First-principles data

In experiments on Ho2O3 (Ia-3), the volume is 14.80 Å³/atom (diffraction). hexagonal Ho2O3 was studied in DFT-r2SCAN (remark: not the ground state; doubtful: the cell isn't fully relaxed), where its average volume per atom equals 13.4 A^3/atom.